{"formula": "InAl6Sb3As4", "sg": "C2/m", "xc": "OFR2", "electronic DOS in a window of about ±0.4 eV centered on the Fermi energy [states/eV per atom]": 0.365}
{"formula": "silver gallium sulfide", "sg": "Cc", "xc": "PET-OMAD-S (machine-learned potential)", "bulk modulus K [GPa]": 69, "expt.": "AgGaS2 (I-42d): bulk modulus = 66.8 GPa"}
{"formula": "AgBC4N2P2", "sg": "Cmm2", "xc": "r²SCAN", "lowest q = 0 optical phonon frequency ν_opt (minus sign if imaginary) [cm^-1]": -33.22, "direction-averaged optical dielectric constant": 3.015, "long-wavelength refractive index n_∞ averaged over polarisation directions": 1.736}
{"formula": "lead scandium niobate", "sg": "R-3", "xc": "TPSSh", "theoretical E_g [eV]": 3.31, "expt.": "Pb2ScNbO6 (alloy, Pm-3m): band gap = 3.2 eV (optical absorption edge)"}
{"formula": "HfNbSi", "sg": "Ima2", "xc": "PET-OMat-S (machine-learned potential)", "bulk modulus K [GPa]": 157}
{"formula": "wurtzite cadmium telluride", "sg": "P6_3mc", "case": "+3% shear strain between [11-20] and [1-100]", "xc": "LDA", "strain-induced change in total energy [meV/atom]": 1.191, "shearing stress (τ) [GPa]": 0.376}
{"formula": "Mo3W3Pt2", "sg": "R32", "xc": "r²SCAN", "lowest q = 0 optical phonon frequency ν_opt (minus sign if imaginary) [cm^-1]": 86.34}
{"formula": "C6MoNbTa4", "sg": "P3m1", "xc": "PBEsol", "electronic DOS in a window of about ±0.4 eV centered on the Fermi energy [states/eV per atom]": 0.378, "shear modulus (VRH average) [GPa]": 220.0, "modulus of elasticity (Hill average) [GPa]": 543.6, "C11 [GPa]": 617.3, "C12 [GPa]": 182.0, "C13 [GPa]": 228.4}
{"formula": "ordered In0.25Al0.75As", "sg": "I-42m", "xc": "DD-RSH-CAM", "theoretical E_g [eV]": 2.08}
{"formula": "MgRh4Zn3Zr4", "sg": "I4mm", "xc": "MACE-MPA-0 (machine-learned potential)", "shear modulus (VRH average) [GPa]": 50.66, "modulus of elasticity (Hill average) [GPa]": 133.9, "largest normal-mode wavenumber at the simulation cell's Brillouin-zone center [cm^-1]": 272.3, "ΔH_mix relative to MgZrRh (P4/nmm) and ZnZrRh (P4/nmm) [meV/atom]": -7.436, "Voigt-Reuss-Hill Poisson ratio ν_VRH": 0.322, "polycrystalline longitudinal elastic wave velocity v_l [km s⁻¹]": 4.874}
{"formula": "As2BaCaSr", "sg": "Cmc2_1", "xc": "r²SCAN", "formation energy per atom [eV/atom]": -1.38}
{"formula": "ordered Mg0.5Cd0.5Se", "sg": "P4/mmm", "xc": "SCAN", "remark": "doubtful: it includes the strain energy of another functional's geometry", "formation energy per atom [eV/atom]": -0.99}